| crystal | space group | case | functional | remark | result | lab value |
|---|---|---|---|---|---|---|
| Sr3MnO | Pm-3m, cubic | - | DFT (PBEsol) | - | N(E) within ~0.2 eV of E_F 0.943 states/eV per atom; Hill shear modulus 24.12 GPa; Hill-averaged Young's modulus 59.61 GPa; elastic tensor component C11 60.63 GPa; elastic tensor component C12 26.03 GPa; elastic tensor component C44 30.15 GPa | - |
| stannite Cu2CdGeTe4 | - | - | DFT (PBEsol) | - | ΔH_f -0.03 eV/atom | - |
| Ag7Ni | C2/m | - | SevenNet-0 (machine-learned potential) | - | compression modulus 99 GPa | - |
| CoPtPdCu | F-43m | - | DFT (r2SCAN) | doubtful | N(E) within ~0.2 eV of E_F 0.680 states/eV per atom; average band velocity magnitude at E_F 3.270 10⁵ m/s; spin polarization near E_F -74.32 % | - |
| ordered Cd0.5Mg0.375Zn0.125S0.25Te0.75 | Cm, monoclinic | +4.5% shear deformation between [010] and [100] | GLLB-SC | - | conduction-band effective mass 0.16 mₑ | - |
| Ba2Ca2As2O | I4/mmm | - | DFT (LDA) | - | calculated E_gap 0.42 eV | - |
| Ba2MgWO6 | P4/mmm, tetragonal | P4/mmm-type order, 33% pairs of dissimilar atoms | PET-OMAD-S (machine-learned potential) | - | volume per atom 13.4 A^3/atom | Ba2MgWO6 (Fm-3m): volume 13.32 Å³/atom (diffraction) |
| Cs2Rb2HgSb2 | R-3m, rhombohedral | biaxially strained by +1% in the (0001) plane | hybrid DFT (HSE06) | - | lattice parameter along the a axis 6.467 Å; c-axis length 31.54 Å; mass density 3.841 g/cc; mean nearest-neighbour distance 3.358 Å; minimum first-shell distance around Sb 2.670 Å; longest Sb bond length in the first coordination shell 2.670 Å | - |
| CH4N2Se | P21212, orthorhombic | under 2 GPa | r2SCAN+D3(BJ) | - | conduction-band effective mass 1.14 mₑ | - |
| CaTiP2O8 | C2/m | +3.6% biaxial strain in the (100) plane | hybrid DFT (HSE06) | - | photon energy at which the absorption coefficient reaches 10 μm⁻¹ 4.593 eV; reflectance (589 nm) 8.440 %; n(589 nm) 1.819; imaginary refractive index (589 nm) 0.000; n(193 nm) 1.813; imaginary refractive index (193 nm) 0.498 | - |
| SbS3 | Cmcm, orthorhombic | - | HSE06+D3(BJ) | - | ΔH_f -0.09 eV/atom | - |
| SrSnHf2O6 | R3, rhombohedral | - | DFT (r2SCAN) | - | hole effective mass (harmonic mean over directions) 1.158 mₑ; Hill shear modulus 36.70 GPa; Hill-averaged Young's modulus 94.54 GPa; elastic tensor component C11 194.8 GPa; elastic tensor component C12 92.19 GPa | - |
| Hf2CrPt | P4/mmm, tetragonal | - | vdW-DF-C09 | - | N(E) within ~0.2 eV of E_F 0.763 states/eV per atom; average band velocity magnitude at E_F 3.699 10⁵ m/s; spin polarization near E_F -24.58 %; largest atomic spin magnetic moment 0.538 μB | - |
| NaMnO2 | P-1 | - | hybrid DFT (HSE06) | - | magnetic moment per atom 0.00 μB/atom | - |
| K3NbSe2Te2 | Fmm2, orthorhombic | - | DFT (r2SCAN) | - | volume per atom 36.5 A^3/atom | - |
| Cd5MgS3Se3 | P3m1, trigonal | - | DFT (r2SCAN) | - | volume per atom 26.7 A^3/atom | - |
| ordered FrNa0.5Li0.5Se | P-4m2, tetragonal | uniaxial [100] strain of +3%, laterally clamped | DFT (r2SCAN) | - | median optical transition energy 5.880 eV; strain energy per atom 3.071 meV per atom; axial stress under uniaxial loading (tensile positive) 0.943 GPa | - |
| Mg2ZrCu4Ge | P4/mmm, tetragonal | - | hybrid DFT (HSE06) | - | ΔH_f -0.04 eV/atom | - |
| Ti4AsSb2Bi | P2/m, monoclinic | - | hybrid DFT (HSE06) | - | N(E) within ~0.2 eV of E_F 0.414 states/eV per atom | - |
| LaFe12 | I4/mmm, tetragonal | - | PET-OMat-S (machine-learned potential) | without LO-TO splitting | highest Γ-point phonon frequency 349 cm⁻¹ | - |
| ZrTiSi | P-62m, hexagonal | - | hybrid DFT (HSE06) | - | calculated E_gap 0.00 eV | - |
| Ba2Cu2Cd2Te5 | P1 | - | DFT (PBEsol) | - | volume per atom 30.3 A^3/atom | - |
| BaPbTa2O6 | P4/mmm, tetragonal | biaxially strained by +2% in the (001) plane | DFT (PBEsol) | - | N(E) within ~0.2 eV of E_F 0.351 states/eV per atom; strain energy per atom 13.22 meV per atom; mean in-plane normal stress in the tension-positive convention 7.744 GPa | - |
| C18H10Cl2N2O4 | P21/c, monoclinic | under 6 GPa | PET-MAD-S 1.6+D3(BJ) (machine-learned potential) | - | volume per atom 8.3 A^3/atom | C18H10Cl2N2O4 (P21/c) at ambient pressure: volume 10.73 Å³/atom (305 K, diffraction) |